Within LAK, MnGa4 [Im-3m] is found to have a length of lattice vector a of 5.716 angstrom. In the lab, it shows a = 5.596 Å (cubic PtHg4 type, 300 K, powder X-ray diffraction).
galena (PbS) [Fm-3m] was studied in PBE, where its length of lattice vector a equals 6.011 angstrom. As measured, PbS (Fm-3m) has a = 5.92 Å (NaCl type, 298 K).
Within r²SCAN, NaClO$_{3}$ [P2$_{1}$3, #198] is found to have a length of lattice vector a of 6.556 angstrom. When it is measured, a = 6.578 Å (powder, 305 K, X-ray diffraction).
Within optB86b-vdW, Cs$_{2}$In$_{2}$(Te$_{4}$O$_{10}$)(TeO$_{3}$)$_{2}$ [P-1, #2] is found to have a length of lattice vector a of 5.831 angstrom, a lattice constant b of 7.747 angstrom, a lattice parameter c of 11.247 angstrom, a unit-cell parameter α of 79.55 °, a beta of 89.38 ° and a γ of 68.87 °.
stannite-type Cu$_{2}$CoSnS$_{4}$ was studied in PBEsol, where its length of lattice vector a equals 5.327 angstrom and its lattice parameter c equals 10.494 angstrom. Experimentally, it has a = 5.4, c = 10.796 Å (stannite, powder XRD).
bytízite (Cu$_{3}$SbSe$_{3}$) was studied in vdW-DF-cx, where its length of lattice vector a equals 7.981 angstrom, its lattice constant b equals 10.528 angstrom and its lattice parameter c equals 6.707 angstrom. As measured, it has a = 7.987, b = 10.614, c = 6.837 Å (diffraction, on the paper's own axes).
orthorhombic SrBi$_{2}$Nb$_{2}$O$_{9}$ was studied in PBEsol, where its length of lattice vector a equals 24.862 angstrom, its lattice constant b equals 5.544 angstrom and its lattice parameter c equals 5.555 angstrom. When it is measured, a = 25, b = 5.506, c = 5.506 Å (diffraction, on the paper's own axes).
ICl [P21/c] was studied in RPBE (remark: it relaxed far from the starting structure), where its length of lattice vector a equals 13.547 angstrom, its lattice constant b equals 6.382 angstrom, its lattice parameter c equals 12.136 angstrom and its beta equals 110.56 °.
Heusler Ru2TiSn [Fm-3m] was studied in PBE, where its length of lattice vector a equals 6.294 angstrom.
Within rev-vdW-DF2, Gd(NO3)(OH)2 [P21] is found to have a length of lattice vector a of 6.318 angstrom, a lattice constant b of 3.724 angstrom, a lattice parameter c of 7.729 angstrom and a beta of 96.52 °.
Within SCAN, rock-salt ThS is found to have a length of lattice vector a of 5.707 angstrom. Experiment gives it a = 5.68 Å (rock-salt).
spinel CdSc$_{2}$S$_{4}$ was studied in r2SCAN+D4, where its length of lattice vector a equals 10.738 angstrom. When it is measured, a = 10.733 Å (spinel).
Cr$_{2}$AlC MAX phase [P6$_{3}$/mmc, #194] was studied in revTPSS, where its length of lattice vector a equals 2.824 angstrom and its lattice parameter c equals 12.673 angstrom. In the lab, it shows a = 2.863, c = 12.83 Å (powder XRD).
rock-salt LaSe [Fm-3m, #225] was studied in HSE06, where its length of lattice vector a equals 6.076 angstrom. As measured, it has a = 6.048 Å (diffraction).
NaInTe2 [I4/mcm] was studied in r2SCAN+D4, where its length of lattice vector a equals 8.314 angstrom and its lattice parameter c equals 7.218 angstrom. Experiment gives NaInTe2 (I4/mcm) a = 8.33 Å.
Within vdW-DF-cx, tetragonal WB is found to have a length of lattice vector a of 3.129 angstrom and a lattice parameter c of 16.891 angstrom. In the lab, it shows a = 3.115, c = 16.92 Å (α-MoB type, tetragonal).
WTe2 [Pmn21] was studied in rVV10, where its length of lattice vector a equals 3.568 angstrom, its lattice constant b equals 6.374 angstrom and its lattice parameter c equals 14.376 angstrom. As measured, it has a = 3.496, b = 6.282, c = 14.073 Å (orthorhombic Td, earlier experimental lattice parameter, on the paper's own axes).
Within optB88-vdW, cubic perovskite TlMnCl$_{3}$ is found to have a length of lattice vector a of 4.987 angstrom. As measured, it has a = 5.02 Å (G0, cubic perovskite, 330 K).
BiCdO2Cl [P21/m] was studied in HSE06+D3, where its length of lattice vector a equals 6.001 angstrom, its lattice constant b equals 4.109 angstrom, its lattice parameter c equals 7.538 angstrom and its beta equals 101.33 °. As measured, it has a = 7.588, b = 4.14, c = 6.059 Å (293 K, powder X-ray diffraction, on the paper's own axes).
monoclinic CrCl$_{3}$ was studied in rVV10, where its length of lattice vector a equals 5.983 angstrom, its lattice constant b equals 10.352 angstrom, its lattice parameter c equals 6.066 angstrom and its beta equals 108.65 °. In the lab, it shows a = 5.967, b = 10.332, c = 6.131 Å (single crystal, 293 K, single-crystal X-ray diffraction, on the paper's own axes).
CeRu2Si2 [I4/mmm] was studied in rVV10, where its length of lattice vector a equals 4.231 angstrom and its lattice parameter c equals 9.755 angstrom. In experiments on it, a = 4.185, c = 9.794 Å (diffraction).
Within vdW-DF3-opt2, PbTaSe$_{2}$ [P-6m2, #187] is found to have a length of lattice vector a of 3.451 angstrom and a lattice parameter c of 9.414 angstrom. Measurements on it find a = 3.44, c = 9.35 Å (diffraction).
Rb$_{3}$Ta$_{2}$AsS$_{11}$ [Cc, #9] was studied in AM05, where its length of lattice vector a equals 14.585 angstrom, its lattice constant b equals 13.360 angstrom, its lattice parameter c equals 9.738 angstrom and its beta equals 97.27 °.
Mo2N [I41/amd] was studied in r2SCAN0, where its length of lattice vector a equals 4.220 angstrom and its lattice parameter c equals 7.860 angstrom. In experiments on it, a = 4.204 Å (β, tetragonal).
zinc-blende GaSb [F-43m, #216] was studied in OFR2, where its length of lattice vector a equals 6.087 angstrom. Experimentally, it has a = 6.12 Å (zincblende, 293 K).
Within HSE06+D3, A15 Mo$_{3}$Ga is found to have a length of lattice vector a of 4.853 angstrom. In experiments on Mo3Ga (Pm-3n), a = 4.945 Å (300 K, diffraction).
ErAu [Pm-3m, #221] was studied in r2SCANh, where its length of lattice vector a equals 3.534 angstrom. When it is measured, a = 3.535 Å (CsCl type, 298 K).
Within RPBE, rutile TiO$_{2}$ [P4$_{2}$/mnm, #136] is found to have a length of lattice vector a of 4.688 angstrom and a lattice parameter c of 2.979 angstrom. When it is measured, a = 4.58, c = 2.95 Å (rutile).
1T-ZrSe$_{2}$ [P-3m1, #164] was studied in rVV10, where its length of lattice vector a equals 3.826 angstrom and its lattice parameter c equals 6.190 angstrom. Experimentally, it has a = 3.772, c = 6.128 Å (CdI2 type, single crystal).
Within PBEsol, Ba$_{3}$ThSe$_{7}$ [Imm2, #44] is found to have a length of lattice vector a of 5.767 angstrom, a lattice constant b of 12.367 angstrom and a lattice parameter c of 9.426 angstrom.
PbVO3Cl [Pnma] was studied in PBE+D3, where its length of lattice vector a equals 10.123 angstrom, its lattice constant b equals 5.278 angstrom and its lattice parameter c equals 7.216 angstrom. In the lab, it shows a = 10.022, b = 5.288, c = 7.171 Å (single crystal, 153 K, single-crystal X-ray diffraction, on the paper's own axes).
Within PBE+D3, 6H-B Ba$_{3}$NiSb$_{2}$O$_{9}$ is found to have a length of lattice vector a of 5.815 angstrom and a lattice parameter c of 14.403 angstrom. Experimentally, it has a = 5.837, c = 14.392 Å (diffraction).